DFT results

| Crystal | Space group | measured | Theory | Remark | Volume [A^3/atom] |
|---|---|---|---|---|---|
| Hg1 N2 | C2/m, no. 12 | - | SOGGA | doubtful | 23.3 |
| ordered Pd3Al0.5In0.5 | Fm-3m, no. 225 | - | SCAN+rVV10 | - | 15.0 |
| Ca1 Mg2 N1 Zn1 | P4/mmm, no. 123 | - | r²SCAN | - | 17.9 |
| SrZrO3 (strontium zirconate) | Pmc2_1, no. 26 | SrZrO3 (Pnma): volume 13.79 Å³/atom (diffraction) | GGA-PBEsol | - | 13.8 |
| Pb2CdSeTe2 | C2/m | - | HSE06 | - | 31.1 |
| S1 Se3 Sn1 Zr1 | Pm, no. 6 | - | SevenNet-0+D3(BJ) (machine-learned potential) | - | 23.9 |
| Ag1 Bi1 Mg1 | P4/nmm, no. 129 | - | MACE-MPA-0 (machine-learned potential) | - | 23.9 |
| Ag6 Ca2 Zn1 | P-3m1, no. 164 | - | PET-MAD-S 1.6 (machine-learned potential) | - | 20.6 |
| HfTaGe | P4/nmm | - | PET-MAD-S 1.6 (machine-learned potential) | - | 18.2 |
| B1 Ga2 Ti2 Y2 | C2/m, no. 12 | - | r²SCAN | - | 20.1 |
| RbKMg2Sb2 | P4mm | - | mBEEF | - | 33.3 |
| Sr3CaZr4O12 | P-42m | - | MACE-MPA-0+D3(BJ) (machine-learned potential) | - | 14.0 |
| Li1 Na1 Rb2 Te2 | P-4m2, no. 115 | - | GGA-PBEsol | - | 34.1 |
| Ba2IrCuO6 | I4/m | - | MACE-MPA-0 (machine-learned potential) | - | 14.1 |
| Ga5 Ti4 V1 | P4/mmm, no. 123 | - | SevenNet-0 (machine-learned potential) | - | 15.3 |
| Au3Ag2In4 | P3m1 | - | r²SCAN | - | 22.6 |
| Cu4 Pt3 | R3m, no. 160 | - | MEAM (force field) | - | 13.5 |
| Pb6 Se5 | C2/m, no. 12 | - | MACE-MPA-0 (machine-learned potential) | - | 30.9 |
| Mn1 Ta1 | Pm-3m, no. 221 | - | r²SCAN | - | 14.1 |
| Ir4 Rh1 | R-3m, no. 166 | - | PET-OMat-S (machine-learned potential) | - | 14.4 |
| Co2 Si3 Ti1 Zr2 | Cmc2_1, no. 36 | - | HSE06 | - | 14.6 |
| Hf1 Se3 Te3 Zr2 | Cm, no. 8 | - | rev-vdW-DF2 | - | 27.7 |
| Cd2SnPbAs2Sb2 | P1 | - | SG4 | - | 31.6 |
| Co2NiPt2 | Amm2 | - | EAM (force field) | - | 12.4 |